First-principles data

vanadium pentoxide (P-1), +3% equibiaxial strain in (100); LDA; computed lowest direct bandgap: 1.548 eV [experiment: unstrained V2O5 (Pmmn): smallest direct gap 2.3 eV (powder, diffuse reflectance)]
SnGeSeTe (Pm), +1.6% uniaxial strain along [010]; HSE06@PBE; computed lowest direct bandgap: 0.900 eV
ordered GeS0.25Se0.75 (Pm); GW (G0W0 from PBEsol); computed lowest direct bandgap: 1.297 eV
CuPt-ordered In0.5Al0.5P, (0001)-plane biaxial strain: -4.5%, cell clamped out of plane; PBEsol+D3(BJ); computed lowest direct bandgap: 1.847 eV [experiment: In0.5Al0.5P (zincblende random alloy, F-43m): smallest direct gap 2.6 eV (film, low-temperature optical absorption)]
cubic strontium hafnate (Pm-3m); GW (G0W0 from LDA); computed lowest direct bandgap: 6.178 eV [experiment: SrHfO3 (Pnma): band gap 6.1 eV (film, spectroscopic ellipsometry)]
Al3NP2 (P3m1); r2SCAN; computed lowest direct bandgap: 0.590 eV
InLiSeTe (I2_12_12_1), +1.5% equibiaxial strain in (001); PBE; computed lowest direct bandgap: 1.420 eV
CdSnF4 (R-3m); rSCAN; computed lowest direct bandgap: 3.571 eV
Ge8S3Se2Te3 (C2/m); r2SCAN; computed lowest direct bandgap: 0.278 eV
alpha-quartz SiO2 (P3121); PBE+D3(BJ); computed lowest direct bandgap: 6.133 eV [experiment: SiO2 (P42/mnm): optical gap 8.75 eV (single crystal, 290 K, optical absorption threshold)]
parascandolaite (potassium magnesium fluoride); PBE; computed lowest direct bandgap: 7.268 eV
ordered W0.5Mo0.5O3, 2D sheet, biaxially strained in plane by +1.6%; HSE06; computed lowest direct bandgap: 1.771 eV
YCl3 (P63/m), at 3 GPa; GW (G0W0 from PBE); computed lowest direct bandgap: 6.221 eV
lead metastannate (Amm2), -1% uniaxial deformation along [001]; rVV10; computed lowest direct bandgap: 1.996 eV [experiment: unstrained PbSnO3 (Fd-3m): band gap 2.8 eV (powder, UV-vis diffuse reflectance)]
rhombohedral lanthanum aluminate (R-3c), +0.8% uniaxial deformation along [1-100]; HSE06@PBE; computed lowest direct bandgap: 5.468 eV [experiment: unstrained LaAlO3 (R-3c): band gap 5.6 eV (single crystal, optical measurement)]
RbZn2AsSe (I-4m2); BLYP (remark: doubtful: the gap is so narrow that the bands may be crossed or inverted); computed lowest direct bandgap: 0.385 eV